{"compound": "monoclinic lanthanum phosphate", "method": "PBEsol, at 300 K with vibrations, on the crystal relaxed again in that", "volume per atom [Å^3/atom]": 12.8, "measured": "volume = 12.74 Å³/atom (diffraction)"}
{"compound": "LaPt", "space_group": "Cmcm", "method": "HSE06", "volume per atom [Å^3/atom]": 25.4}
{"compound": "rock-salt ytterbium monoselenide", "method": "LAK", "volume per atom [Å^3/atom]": 25.8, "measured": "volume = 22.67 Å³/atom (diffraction)"}
{"compound": "fcc cesium", "method": "vdW-DF2", "volume per atom [Å^3/atom]": 108.4, "measured": "Cs (Im-3m): volume = 110.45 Å³/atom (5 K, diffraction)"}
{"compound": "matlockite-type lead fluorobromide", "method": "revPBE+D3", "volume per atom [Å^3/atom]": 22.4, "measured": "volume = 22.10 Å³/atom (diffraction)"}
{"compound": "AlB2-type TiB2", "space_group": "P6/mmm", "method": "optB88-vdW", "volume per atom [Å^3/atom]": 8.6, "measured": "volume = 8.55 Å³/atom (diffraction)"}
{"compound": "MAX-phase Ti2AlN", "method": "RPBE", "volume per atom [Å^3/atom]": 13.5}
{"compound": "β-KBiSe2", "method": "RPBE", "volume per atom [Å^3/atom]": 32.9, "measured": "volume = 30.22 Å³/atom (298 K, diffraction)"}